formula & space group & system & measured & method & remark & theoretical band gap [eV] \\
\hline
rhombohedral YInGa₂O₆ & #146 & - & - & HSE06 & - & 4.19 \\
tetragonal InBN₂ & #115 & +1% uniaxial strain along [110] & - & GW (G0W0 from PBE) & - & 1.40 \\
rhombohedral Ba₂LaTaO₆ & #148 & -2.25% uniaxial strain along [0001], other dimensions held & - & HSE06@PBE & - & 5.29 \\
monoclinic ordered Sn₀.₂₅Si₀.₇₅ & #11 & on the lattice of GeSi3 & - & r²SCAN & - & 0.00 \\
monoclinic Cu₂GeSe₃ & #8 & - & Cu2GeSe3 (tetragonal): band gap 0.79 eV (77 K, photoconductivity) & PW91 & - & 0.00 \\
rhombohedral ordered Y₂S₁.₅Te₁.₅ & #160 & - & - & LDA & - & 0.18 \\
rhombohedral YAl₄N₅ & #166 & -1% biaxial strain in the (10-10) plane & - & PBE & - & 0.36 \\
orthorhombic In₃Ga₂N₃As₂ & #44 & - & - & PBEsol & - & 0.00 \\
ideal beta-cristobalite GeO₂ & #227 & - & GeO2 (rutile, P42/mnm): band gap 4.68 eV & GW (G0W0 from PBEsol) & - & 6.48 \\
monoclinic SnSi₅C₆ & #8 & -3.6% biaxial strain in the (001) plane & - & HSE06 & - & 2.65 \\
tetragonal FeMn₂CSn & #123 & +3% uniaxial strain along [100] & - & PBE & - & 0.00 \\
orthorhombic Y₃TaO₇ & #67 & - & - & HSE06@PBE & - & 3.62 \\
tetragonal Cs₂RbI₃ & #139 & - & - & HSE06@PBE & - & 4.86 \\
cubic KSrHfBiO₆ & #216 & +2.25% biaxial strain in the (001) plane, other dimensions held & - & HSE06@PBE & - & 2.84 \\
TaVN2 & Imm2 & on the lattice of TaNbN2 & - & rSCAN & - & 0.00 \\
LaY3O6 & R3 & - & - & HSE06@PBE & - & 5.92 \\
rhombohedral ordered Sn₀.₂₅Si₀.₂₅Ge₀.₅ & #160 & - & - & HSE06 & - & 0.00 \\
hexagonal ordered In₀.₇₅Ga₀.₂₅N & #186 & - & - & PBEsol & doubtful: the gap is so narrow that the bands may be crossed or inverted & 0.08 \\
monoclinic WTeMo₂O₁₂ & #8 & -1% biaxial strain in the (001) plane & - & PBEsol & - & 0.99 \\
tetragonal ordered In₀.₅Al₀.₅YN₂ & #115 & -0.5% uniaxial strain along [100] & - & PBE & - & 0.17 \\
MoTiSe3Te & - & sheet, on the lattice of ZrTiSe3Te & - & PBE & - & 0.00 \\
cubic ordered In₀.₇₅Ga₀.₂₅As & #215 & - & In0.75Ga0.25As (alloy, F-43m): band gap 0.57 eV (13 K, photoluminescence) & B3LYP & - & 0.65 \\
L12 VRh₃ & - & - & - & r²SCAN & - & 0.00 \\
4H-SiC & - & -1% uniaxial strain along [11-20] & unstrained SiC (4H, P63mc): band gap 3.1 eV (298 K) & HSE03 & - & 2.85 \\